the barium magnesium oxide BaMgO2 (P4/nmm) was studied in rigid-ion Morse (force field) (remark: without LO-TO splitting), where its ω_max(Γ) equals 614 cm^-1.

Within RPA@r²SCAN, TiWSi2C4 (P3m1) is found to have an enthalpy of formation of 0.1 eV per atom.

CsGeSbI6 (P312) (cell parameters taken from TlGeSbI6) was studied in DFT (r2SCAN) (remark: without LO-TO splitting), where its ω_max(Γ) equals 168 cm^-1.

Within DFT (LDA), the La-Mg-Zn compound LaMg2Zn2 (C2/m) is found to have an enthalpy of formation of -0.2 eV per atom.

Rb2NaAsBr2Cl4 (I4/mmm) was studied in DFT (LDA) (remark: doubtful: it includes the strain energy of another functional's geometry), where its enthalpy of formation equals -1.5 eV per atom.

the Ti-Nb-V-Co compound Ti8NbVCo2 (I4/mmm) ((001) plane strained biaxially by +2%) was studied in DFT (r2SCAN), where its density of states within about 0.4 eV of the Fermi energy equals 1.494 states/eV per atom.

Experimentally, SnC2N2S2 (P-1) has an optical gap of 3.37 eV (powder, diffuse reflectance). Within MGGAC, SnC2N2S2 (P-1) is found to have a theoretical lowest direct bandgap of 2.977 eV.

the Sc-Pd-Ni compound Sc3Pd2Ni (P4/mmm) was studied in hybrid DFT (HSE06), where its average volume per atom equals 17 A^3/atom.

Within DFT-PBEsol, CaHfV2O8 (I-4m2) is found to have an orientationally averaged refractive index in the long-wavelength limit of 2.162 and a birefringence (n_e − n_o) of 0.224.

Within PET-OMat-S (machine-learned potential), the magnesium copper aluminum silicide Mg3CuAl3Si2 (P-62m) (remark: without LO-TO splitting) is found to have an ω_max(Γ) of 335 cm^-1.

Within DFT (LDA), ordered MnSb0.2As0.8 (Immm) is found to have a density of states within about 0.2 eV of the Fermi energy of 0.419 states/eV per atom, a DOS spin polarization near E_F of 28.79 % and a largest atomic spin magnetic moment of 4.151 Bohr magnetons.

ordered Zn0.125Hg0.875S0.125Se0.875 (P3m1) was studied in DFT-PBEsol, where its lowest q = 0 optical phonon frequency ν_opt (minus sign if imaginary) equals 13.67 cm^-1.

Within hybrid DFT (HSE06), the Sr-Ir-Zn compound Sr2IrZn (R3m) is found to have a theoretical energy band gap of 0.0 eV.

Cu2InBSe4 (I-4) was studied in PET-OMAD-S (machine-learned potential), where its bulk elastic modulus equals 74 GPa.

Within DFT-PBEsol, polar orthorhombic hafnium dioxide (Pca2_1) (sheared by +1.2% between the [100] and [010] axes) is found to have a strain energy of 0.707 meV atom⁻¹ and a tangential stress of 1.614 GPa.

Within PET-OMat-S (machine-learned potential), RbAlC2O6 (R-3) is found to have a bulk elastic modulus of 61 GPa.